HSE06 run on Ba5Cd in C2/m finished: bulk modulus = 10 GPa
mBEEF run on AcBi2Li2Na in P-3m1, trigonal finished: theoretical smallest direct gap = 1.068 eV
LDA run on In2AlTeSe2 in Cm, -3% biaxial strain in the (001) plane finished: hole mass (harmonic mean over directions) = 0.319 m_e
mBJ run on CuMnO2 in P-1, triclinic, +1% uniaxial strain along [100] finished: magnetic moment = 0.00 μB per atom
r2SCAN+rVV10 run on S4Te4Ti3V in P3m1, trigonal, on the lattice of VSn3S4Te4 finished: largest spin moment on one atom = 1.638 μB
PET-MAD-S 1.6 (machine-learned potential) run on Pb3Zn5S6Se2 in P3m1 finished: volume = 25.0 Å³ per atom
PET-MAD-S 1.6+D3(BJ) (machine-learned potential) run on C6H5IN2 in P-1, triclinic finished: bulk modulus = 12 GPa
rev-vdW-DF2 run on FeNiSe in P-3m1, trigonal finished: formation energy = -0.09 eV per atom
HSE06+D3(BJ) run on C6H4ClNO in P2_1, monoclinic, at 1 GPa (remark: doubtful) finished: electron effective mass = 5.93 electron masses
SOGGA11 run on CdSeSnTe in Amm2, orthorhombic finished: density of states within about 0.2 eV of the Fermi level = 0.311 states/eV per atom, mean Fermi velocity = 6.453 10⁵ m/s
sX-LDA run on HfMoO8TiZr in P222, orthorhombic finished: largest spin moment on one atom = 1.777 μB
r2SCAN run on Ba2CdS3 in P-3m1, trigonal finished: volume = 28.2 Å³ per atom; vs experiment: Ba2CdS3 (Pnma): volume = 27.77 Å³/atom (diffraction)
SevenNet-l3i5 (machine-learned potential) run on PdNiSn2 in P4mm finished: elastic constant C11 = 114.3 GPa, elastic constant C12 = 114.2 GPa, elastic constant C13 = 92.03 GPa, elastic constant C33 = 208.4 GPa, elastic constant C44 = -106.5 GPa
HSE06 run on Mg2Ga2Sn3 in P-1 finished: theoretical band gap = 0.00 eV
PBEsol run on O5RaSr4 in C2/m, monoclinic (remark: doubtful) finished: electron effective mass = 0.50 electron masses
r2SCAN run on AgCoCu in I4mm, tetragonal, at 8 GPa finished: density = 10.03 g/cm³, mean distance to the nearest neighbour = 2.520 Å, mean distance from the Ag site to its 14 nearest neighbours = 2.809 Å
PET-OMat-S (machine-learned potential) run on MgNa2SnS4 in I-4, on the lattice of MgNa2SnSe4 (remark: doubtful: it relaxed to a cell whose proportions differ from the given one's by over 8%) finished: bulk modulus = 15 GPa
r2SCAN+D3(BJ) run on AsBrTe in C2/m, monoclinic finished: formation energy = -0.32 eV per atom
r2SCAN run on AgAu5In4Sb4 in P-1, triclinic finished: longest distance from In to its first shell of neighbours = 2.902 Å
PBEsol run on La2CoPt3Ge4 in P-4m2, spins ferromagnetic finished: formation energy = -0.89 eV per atom
r2SCAN run on BeCaS4Zn2 in I-42m, tetragonal finished: theoretical band gap = 2.84 eV
SevenNet-0 (machine-learned potential) run on Cr4GaTe4Se4 in F-43m finished: longitudinal speed of sound in a polycrystal = 3.194 km/s, transverse speed of sound in a polycrystal = 1.551 km/s, elastic Debye temperature = 174.5 K
PET-OMat-S (machine-learned potential) run on AlCa2Cu3Ge4 in P-4m2, tetragonal finished: lowest optical phonon at the zone centre (negative if imaginary) = 61.67 cm⁻¹
r2SCAN run on Ba3NiO4 in R-3c, -1% uniaxial strain along [0001] finished: mean transverse strain = 0.229 %
MACE-MPA-0 (machine-learned potential) run on InLa4Li2Rh in R-3m, rhombohedral finished: elastic constant C44 = 12.75 GPa, Poisson's ratio (Hill average) = 0.413
mTASK run on Pd5Pt4 in I4/mmm, tetragonal, at 2 GPa finished: density of states within about 0.2 eV of the Fermi level = 1.266 states/eV per atom
PBEsol run on As4BiLa5 in I4/mmm, tetragonal finished: lowest optical phonon at the zone centre (negative if imaginary) = 35.73 cm⁻¹, reflectance at 589 nm = 34.98 %, refractive index at 589 nm = 3.134, extinction coefficient at 589 nm = 1.481, refractive index at 193 nm = 1.319, extinction coefficient at 193 nm = 2.272
PBEsol run on Ba2CaMgCd2N2As2 in Cm finished: volume = 21.4 Å³ per atom
PBE0 run on As4La8PSb3 in I4/mmm, tetragonal, +4.5% uniaxial strain along [001], other dimensions held finished: theoretical band gap = 0.35 eV
LDA run on BrCl5Cs2Sn in I4mm, tetragonal, on the lattice of Cs2GeCl5Br finished: theoretical band gap = 1.90 eV
r2SCAN+D3(BJ) run on C4H4GaI3N2 in P-1, triclinic, -0.8% biaxial strain in the (001) plane finished: energy relative to the unstrained cell = 0.137 meV/atom, mean in-plane stress, positive in tension = -0.139 GPa
revTPSS run on C6CoCu3N6 in P-31m, trigonal, on the lattice of CoAg3C6N6 finished: electron effective mass = 2.40 electron masses